DFT (r2SCAN) predicts that Ba3In2O6 in I4/mmm (+2% uniaxial strain along [110], other dimensions held) (remark: without LO-TO splitting) has a highest optical phonon frequency at Γ of 565 cm-1.

WC gives orthorhombic Al2STe2 in Imm2 (remark: doubtful) an electron band mass of 0.36 mₑ.

hybrid DFT (HSE06) gives TiTaCr4 in F-43m (remark: without LO-TO splitting) a highest optical phonon frequency at Γ of 424 cm-1.

vdW-DF-cx gives monoclinic IrAlLi2O4 in P2/m ((100) in-plane biaxial strain of +2%) a calculated direct band gap of 1.665 eV.

DFT-PBEsol gives tetragonal TiGeTe in P4/nmm (in the HfGeTe lattice) a mean nearest-neighbour distance of 2.811 Å and a mean bond length between the Ti site and its 9 nearest neighbours of 2.908 Å.

When unstrained AlP (cubic, F-43m) is measured, the density is 2.4 g/cm³ (300 K). DFT (r2SCAN) predicts that wurtzite AlP in P63mc (+1% biaxial strain in the (0001) plane) has an a-axis lattice constant of 3.901 Å, a length of lattice vector c of 6.317 Å, a D_calc of 2.312 g/cm³, a mean nearest-neighbour distance of 2.380 Å, a minimum distance from Al to its nearest neighbors of 2.380 Å and a largest Al–ligand distance in the first coordination shell of 2.383 Å.

mBJ gives rhombohedral InRbO2 in R3m an electron band mass of 0.40 mₑ.

WC predicts that hexagonal AlCsSi in P-6m2 has a lowest zone-center optical phonon frequency (negative if imaginary) of 70.85 cm-1.

DFT-PBEsol predicts that KNaAu2Te2 in Amm2 (remark: doubtful: it relaxed to a cell whose proportions differ from the given one's by over 8%) has an electron band mass of 0.38 mₑ.

DFT-PBEsol gives rhombohedral InGaS2 in R3m (remark: doubtful: it relaxed to a cell whose proportions differ from the given one's by over 8%) a bulk modulus K of 58 GPa.

hybrid DFT (HSE06) gives orthorhombic SnCSi in Imm2 ((001) in-plane biaxial strain of +1.2%) an average DOS within approximately ±0.2 eV of the Fermi level of 0.112 states/eV per atom, a strain energy of 2.752 meV atom⁻¹ and a direction-averaged in-plane stress σip (positive for tension) of 2.057 GPa.

PET-MAD-S 1.6+D3(BJ) (machine-learned potential) gives rhombohedral In4AlAsBi4 in R3m a bulk modulus K of 42 GPa.

DD-RSH-CAM gives cubic RhHfLiGe in F-43m a calculated VBM–CBM gap of 1.86 eV.

rVV10 predicts that trigonal Sn3Ge2Te10 in P-3m1 has an average volume per atom of 31.5 A^3/atom.

SevenNet-0 (machine-learned potential) predicts that rhombohedral GaZr2N in R-3m has a C44 of 51.79 GPa, a ν_VRH of 0.354, a polycrystalline longitudinal sound velocity of 5.411 km s⁻¹, a S-wave velocity of the polycrystalline material of 2.574 km s⁻¹ and a Debye temperature from elastic constants of 338.4 K.

In experiments on C (R-3m) at ambient pressure, the volume is 8.74 Å³/atom (diffraction). optB88-vdW predicts that rhombohedral graphite (C) (4.5 GPa) has an average volume per atom of 8.1 A^3/atom.

DFT-PBEsol gives orthorhombic AlGa2InAs4 in Amm2 (-2% uniaxial strain parallel to [100]) an average volume per atom of 23.8 A^3/atom.

DFT (LDA) predicts that trigonal SnRbAs in P3m1 has an E_f of -0.40 eV atom⁻¹.

r2SCAN+D3(BJ) gives rhombohedral Ga2Tl2S3Se in R3m a hole effective mass (harmonic mean over directions) of 0.176 mₑ.

DFT-PBEsol predicts that tetragonal SnCo2Rh in P4/mmm has a C12 of 195.5 GPa, a C13 of 155.2 GPa, a C33 of 220.5 GPa, a C44 of 99.70 GPa, a maximum site-projected spin moment of 1.359 μ_B and a ν_VRH of 0.344.

DFT-PBEsol gives cubic Cr4MoSc in F-43m a bulk modulus K of 220 GPa.

DFT-PBEsol gives tetragonal ZrSc2In in P4/mmm an electrical resistivity at 300 K of 41.7 μΩ cm.

MACE-MPA-0 (machine-learned potential) predicts that monoclinic Hg3MgSeSTe2 in Pm has a lowest zone-center optical phonon frequency (negative if imaginary) of 16.96 cm-1.

rVV10 gives trigonal Sn2WS2Se4 in P3m1 (remark: without LO-TO splitting) a highest optical phonon frequency at Γ of 313 cm-1.

vdW-DF3-opt1 gives 1T-HfSe2 (+0.8% uniaxial strain parallel to [1-100]) an average volume per atom of 24.6 A^3/atom.

HSE06+D3 gives OsO4 in I-42m (at 4 GPa) a calculated VBM–CBM gap of 4.25 eV.

rev-vdW-DF2 predicts that triclinic Zr2HfSe3S3 in P1 has an E_f of -1.60 eV atom⁻¹.

Measurements on K (Im-3m) find a volume of 75.62 Å³/atom (diffraction). vdW-DF-cx gives hexagonal close-packed K an average volume per atom of 63.1 A^3/atom.

hybrid DFT (HSE06) predicts that Co2PtPd in P4/mmm (remark: doubtful: the cell isn't fully relaxed) has a magnetic moment of 1.32 μ_B/atom.

DFT (LDA) predicts that tetragonal CdSiP2 in I-42d (+0.5% uniaxial strain parallel to [100]) has a strain energy of 0.114 meV atom⁻¹ and a uniaxial stress (tension positive) of 0.401 GPa.

DFT-PBEsol predicts that tetragonal GaAlP2 in P-4m2 (superlattice period 4 + 4) (remark: doubtful) has a c-axis lattice thermal conductivity at 300 K of 26.85 W m-1 K-1.

DFT (r2SCAN) gives rhombohedral Zn3Hg2S3Se2 in R3m (remark: without LO-TO splitting) a highest optical phonon frequency at Γ of 322 cm-1.